First-principles data

rSCAN run on SrAl2TiO6 (space group P4/mmm, #123), in the SrAl2PbO6 lattice finished: calculated minimum direct band gap = 0.854 eV
HSE06@PBE run on Na5AgTe3 (space group P-62m, #189) finished: calculated minimum direct band gap = 1.353 eV
HSE06@PBE run on Cd2ZnS2Se (space group Imm2, #44), -1.2% strain applied along the [010] axis finished: calculated minimum direct band gap = 2.104 eV
PBE0@PBE run on Sn3GeS2Se6 (space group P-3m1, #164), biaxial ε_∥ = +0.8%, (0001) plane finished: calculated minimum direct band gap = 1.689 eV
r2SCAN run on AlB5P6 (space group Cm, #8) finished: calculated minimum direct band gap = 1.690 eV
HSE06 run on Sn3S2Se4, two-dimensional crystal, in-plane strain: -0.8%, biaxial finished: calculated minimum direct band gap = 1.545 eV
HSE06 run on TiGe (space group F-43m), on the lattice of PbGe finished: calculated minimum direct band gap = 1.012 eV
HSEsol run on Ti3GeO8 (space group Cm) finished: calculated minimum direct band gap = 4.190 eV
HSEsol run on kesterite MgCu2SnS4 finished: calculated minimum direct band gap = 1.433 eV [measured: MgCu2SnS4 (I-4): band gap = 1.55 eV (film, optical absorption)]
PBE run on In2S3 (space group R-3c, #167), biaxial ε_∥ = +2%, (10-10) plane (remark: doubtful: the gap is so narrow that the bands may be crossed or inverted) finished: calculated minimum direct band gap = 0.213 eV [measured: unstrained In2S3 (β, tetragonal, spinel type, I41/amd): smallest direct gap = 2.03 eV]
r2SCAN run on In5AlP4As2 (space group P3m1, #156), biaxial ε_∥ = -3%, (0001) plane finished: calculated minimum direct band gap = 0.842 eV
optB88-vdW run on TaNbO5 (space group I4mm, #107) finished: calculated minimum direct band gap = 1.213 eV
HSE06@PBE run on GeSiN2O (space group Cc), +2% uniaxial strain along [010] finished: calculated minimum direct band gap = 5.363 eV
PBE0@PBE run on Cs2LiBiBr6 (space group Fm-3m, #225), ε = +1% along [111], all other strain components zero finished: calculated minimum direct band gap = 4.819 eV
GLLB-SC run on RbAu3Se2 (space group P-3m1, #164), biaxial ε_∥ = +3.6%, (0001) plane finished: calculated minimum direct band gap = 3.602 eV
HSE06@PBE run on BaAl2ZrO6 (space group P4/mmm, #123) finished: calculated minimum direct band gap = 4.032 eV
PBE0@PBE run on PbSb2O6-type SrSb2O6 (space group P-31m, #162), biaxial ε_∥ = -2.4%, (0001) plane finished: calculated minimum direct band gap = 5.851 eV
LDA run on AlVSe4 (space group I-4) finished: calculated minimum direct band gap = 0.707 eV
r2SCAN run on BaSrZr2O6 (space group P4/mmm, #123), biaxial ε_∥ = +1.5%, (001) plane finished: calculated minimum direct band gap = 3.968 eV
HSE06 run on Ga2AlAs3 (space group P3m1, #156), +1% strain applied along the [11-20] axis finished: calculated minimum direct band gap = 1.530 eV
HSE06 run on ZB InP finished: calculated minimum direct band gap = 1.649 eV [measured: band gap = 1.34 eV (zincblende, 300 K, direct)]
PW91 run on ZrSiC2 (space group P6_3mc, #186) finished: calculated minimum direct band gap = 0.703 eV
HSE06@PBE run on MgGeO3 (space group C2/m), +0.75% uniaxial strain along [100] finished: calculated minimum direct band gap = 4.498 eV [measured: unstrained MgGeO3 (Pbca): optical gap = 5.68 eV (polycrystal, 295 K, diffuse reflectance)]
HSE06@PBE run on HfZrO4 (space group P-4m2), +0.8% uniaxial strain along [001] finished: calculated minimum direct band gap = 6.364 eV
LDA run on InGaY2N4 (space group Pm, #6) finished: calculated minimum direct band gap = 0.826 eV
r2SCAN run on Cu2HgSiTe4 (space group I-42m), at 4 GPa finished: calculated minimum direct band gap = 0.557 eV
PBEsol run on SnI2, two-dimensional crystal finished: calculated minimum direct band gap = 2.355 eV
GLLB-SC run on HfZrI8 (space group P2) finished: calculated minimum direct band gap = 3.051 eV
GW (G0W0@PBE) run on HfSiO4 (space group F-43m), -3.6% uniaxial strain along [111] finished: calculated minimum direct band gap = 7.048 eV
r2SCAN run on TiSiO4 (space group I41md) finished: calculated minimum direct band gap = 2.069 eV
TPSS run on Ti2SnGeO8 (space group Cmm2) finished: calculated minimum direct band gap = 1.756 eV
HSE06@PBE run on senarmontite (Sb2O3), biaxial ε_∥ = +1%, (001) plane finished: calculated minimum direct band gap = 4.226 eV [measured: unstrained Sb2O3 (orthorhombic, Pccn): optical gap = 3.3 eV]